Computed values

Pb2SnSeTe2 (No. 44) by PET-OMat-S (machine-learned potential) => ΔEf -0.41 eV per atom
Mo4S4SeTe3 (P3m1) by DFT-LDA (remark: doubtful: it includes the strain energy of another functional's geometry) => ΔEf -0.64 eV per atom
Te4Se5 (No. 1) by SevenNet-l3i5+D3(BJ) (machine-learned potential) => ΔEf -0.02 eV per atom
K2TaNbO6 (No. 225) by PW91 => ΔEf -2.65 eV per atom
CdZnSeTe (No. 156) by GGA-PBE => ΔEf -0.49 eV per atom
Ti3CrMo2N6 (P-6) by GGA-PBEsol => ΔEf -1.09 eV per atom
NbWSSe3 (No. 156) by DFT-LDA (remark: doubtful: it includes the strain energy of another functional's geometry) => ΔEf -0.83 eV per atom
2H-MoTe2 (No. 194) by rev-vdW-DF2 => ΔEf -0.17 eV per atom; vs experiment: MoTe2 (P21/m): formation enthalpy = -84 kJ/mol (powder, 298.15 K, quoted from O'Hare and Hope)
V3Bi2 (No. 166) by DFT-LDA => ΔEf 0.15 eV per atom
TiMoCu2 (Pmn21) by GGA-PBE => ΔEf 0.15 eV per atom
Mo3ReS8 (Pmm2) by DFT-LDA (remark: doubtful: it includes the strain energy of another functional's geometry) => ΔEf -0.95 eV per atom
HfMoN2 (No. 187) by GGA-PBE (remark: doubtful: it includes the strain energy of another functional's geometry) => ΔEf -1.08 eV per atom
SnMoS4 (Cm), sheet, 1 layer by MACE-MPA-0 (machine-learned potential) (remark: doubtful: it includes the strain energy of another functional's geometry) => ΔEf -0.31 eV per atom
SiO2 (Pna21) by revPBE (remark: doubtful: it includes the strain energy of another functional's geometry) => ΔEf -2.55 eV per atom; vs experiment: SiO2 (amorphous, vitreous): formation enthalpy = -903.49 kJ/mol (298 K)
ZrNiGe2 (No. 31) by DFT-LDA => ΔEf -0.53 eV per atom
NbSiC2 (No. 156) by GGA-PBEsol => ΔEf -0.01 eV per atom
Ba3PbS2O10 (No. 8) by PW91 => ΔEf -2.10 eV per atom
HfMgB4 (Immm) by PET-MAD-S 1.6 (machine-learned potential) => ΔEf -0.63 eV per atom
ordered SnS1.25Se0.75 (No. 160) by r²SCAN => ΔEf -0.46 eV per atom
Sn2GeSTe2 (No. 156) by GGA-PBE (remark: doubtful: it includes the strain energy of another functional's geometry) => ΔEf -0.21 eV per atom
α-SnO (P4/nmm) by r2SCAN+rVV10 (remark: doubtful: it includes the strain energy of another functional's geometry) => ΔEf -1.49 eV per atom; vs experiment: formation enthalpy = -68.4 kcal/mol (single crystal, 298 K)
InGaSe2 (R3m), sheet, 1 layer by PET-MAD-S 1.6 (machine-learned potential) (remark: doubtful: it includes the strain energy of another functional's geometry) => ΔEf -0.64 eV per atom
SnPtS2Se2 (No. 12) by PBE+D3(BJ) => ΔEf -0.41 eV per atom
Y6Sc4InGaN12 (No. 12) by rev-vdW-DF2 (remark: doubtful: it includes the strain energy of another functional's geometry) => ΔEf -1.58 eV per atom